Computed values

WC gives V₁₂AlSn₃ (Pmmm, No. 47) (remark: doubtful) a density of states within about 0.4 eV of the Fermi energy of 1.270 states/eV per atom.
PBEsol gives Fe₃Co₃Pd₂Ni₄ (Cm, No. 8) (+1.2% uniaxial strain along [100]) a density of states within about 0.4 eV of the Fermi energy of 1.123 states/eV per atom, a spin polarization P close to the Fermi level of -57.67 %, a max. atomic spin moment ms of 2.577 μ_B, an elastic strain energy of 1.109 meV/atom and a uniaxial tensile stress (negative in compression) of 2.625 GPa.
In the lab, FeCr2S4 (Fd-3m) at ambient pressure shows an ordered moment of 3.69 μB (for Fe, 4 K, neutron powder diffraction). vdW-DF-cx predicts that spinel FeCr2S4 (Fd-3m) (at 2 GPa) has a density of states within about 0.4 eV of the Fermi energy of 0.493 states/eV per atom, a spin polarization P close to the Fermi level of 84.81 % and a max. atomic spin moment ms of 2.999 μ_B.
LDA gives NbZr2SiO8 (I-4) (remark: doubtful) a density of states within about 0.4 eV of the Fermi energy of 0.314 states/eV per atom.
PBE gives Li₂Ni₃NbO₈ (P6₃mc, No. 186) (-3% biaxial strain in the (0001) plane) (remark: doubtful: the average over energy may be far from the value at the Fermi level itself, and can even change the other way) a density of states within about 0.4 eV of the Fermi energy of 0.366 states/eV per atom and a spin polarization P close to the Fermi level of 84.12 %.
r2SCAN gives TaNbC₂ (C2/m, No. 12) a density of states within about 0.4 eV of the Fermi energy of 0.333 states/eV per atom.
r2SCAN+D3(BJ) gives Nb₂S₃Se (P3m1, No. 156) (remark: doubtful) a density of states within about 0.4 eV of the Fermi energy of 0.669 states/eV per atom.
PBEsol gives Ti₄FeS₈ (F-43m, No. 216) a density of states within about 0.4 eV of the Fermi energy of 0.656 states/eV per atom, a spin polarization P close to the Fermi level of -42.86 % and a max. atomic spin moment ms of 2.713 μ_B.
LDA predicts that Ba2LaFe3O9 (P-3m1) (at 5 GPa) has a density of states within about 0.4 eV of the Fermi energy of 0.340 states/eV per atom, a spin polarization P close to the Fermi level of -48.74 % and a max. atomic spin moment ms of 2.539 μ_B.
PBE predicts that CaCdFe₄O₈ (R3m, No. 160) has a density of states within about 0.4 eV of the Fermi energy of 0.478 states/eV per atom, a spin polarization P close to the Fermi level of -26.74 % and a max. atomic spin moment ms of 3.525 μ_B.
PBE predicts that Ir₂Al₉ (P2₁/c, No. 14) (-3.6% uniaxial strain along [001]) has a density of states within about 0.4 eV of the Fermi energy of 0.216 states/eV per atom, an elastic strain energy of 14.00 meV/atom and a uniaxial tensile stress (negative in compression) of -7.542 GPa.
Experimentally, unstrained CrB2 (P6/mmm) has a shear modulus of 175 GPa (single crystal, 300 K, rectangular parallelepiped resonance) and a Young's modulus of 540 GPa. PBEsol predicts that chromium diboride (P6₃/mmc, No. 194) (on the lattice of WB2) has a density of states within about 0.4 eV of the Fermi energy of 0.521 states/eV per atom, a VRH shear modulus G of 156.6 GPa, a Young's modulus (Voigt–Reuss–Hill average) of 340.7 GPa, an elastic stiffness coefficient c11 of 392.7 GPa, an elastic stiffness coefficient c12 of 44.76 GPa and an elastic stiffness coefficient c13 of 9.94 GPa.
PBE gives Ru₂CoPtSi₈ (P4mm, No. 99) a density of states within about 0.4 eV of the Fermi energy of 0.426 states/eV per atom.
When PtCo (P4/mmm) is measured, the ordered moment is 1.7 μB (for Co, on a powder). PBEsol predicts that L10 PtCo (P4/mmm) (remark: not the ground state) has a density of states within about 0.4 eV of the Fermi energy of 1.561 states/eV per atom and a max. atomic spin moment ms of 1.506 μ_B.
PBEsol gives NiZn5O6 (P3m1) (-2% biaxial strain in the (0001) plane) a density of states within about 0.4 eV of the Fermi energy of 0.177 states/eV per atom, a spin polarization P close to the Fermi level of -77.44 %, a max. atomic spin moment ms of 1.526 μ_B, an elastic strain energy of 5.276 meV/atom and a mean in-plane normal stress in the tension-positive convention of -3.556 GPa.
LDA gives Hf₂ZrNbS₈ (P-42m, No. 111) (at 5 GPa) (remark: doubtful) a density of states within about 0.4 eV of the Fermi energy of 0.362 states/eV per atom.
PBE predicts that Mn₂PdNiSb₂ (P-62m, No. 189) has a density of states within about 0.4 eV of the Fermi energy of 0.647 states/eV per atom, a spin polarization P close to the Fermi level of -26.64 % and a max. atomic spin moment ms of 3.525 μ_B.
PBEsol gives Pt₃IrSi₄ (Cm, No. 8) (-1.5% uniaxial strain along [001], other dimensions held) a density of states within about 0.4 eV of the Fermi energy of 0.214 states/eV per atom, an elastic strain energy of 3.595 meV/atom and a uniaxial tensile stress (negative in compression) of -5.279 GPa.
r2SCAN gives Pd₂As (Cmc2₁, No. 36) (-1.5% biaxial strain in the (001) plane) a density of states within about 0.4 eV of the Fermi energy of 0.351 states/eV per atom, an elastic strain energy of 2.882 meV/atom and a mean in-plane normal stress in the tension-positive convention of -1.904 GPa.
PBE gives HfTaO₄ (P2₁/c, No. 14) (remark: doubtful) a density of states within about 0.4 eV of the Fermi energy of 0.468 states/eV per atom.
WC gives Ru₂Co₂NiSi₁₀ (R3m, No. 160) a density of states within about 0.4 eV of the Fermi energy of 0.340 states/eV per atom.
PBEsol gives LaYCo₄Au₄As₄ (Pm, No. 6) (+2% uniaxial strain along [100]) a density of states within about 0.4 eV of the Fermi energy of 0.751 states/eV per atom, a spin polarization P close to the Fermi level of -18.65 %, a max. atomic spin moment ms of 0.551 μ_B, an elastic strain energy of 2.021 meV/atom and a uniaxial tensile stress (negative in compression) of 1.995 GPa.
WC predicts that In₆GaP₅As₂ (I4mm, No. 107) (+0.8% biaxial strain in the (001) plane) (remark: doubtful: the average over energy may be far from the value at the Fermi level itself, and can even change the other way) has a density of states within about 0.4 eV of the Fermi energy of 0.451 states/eV per atom.
PBEsol gives W₂NbMoGe₂Si₆ (Pm, No. 6) a density of states within about 0.4 eV of the Fermi energy of 0.235 states/eV per atom.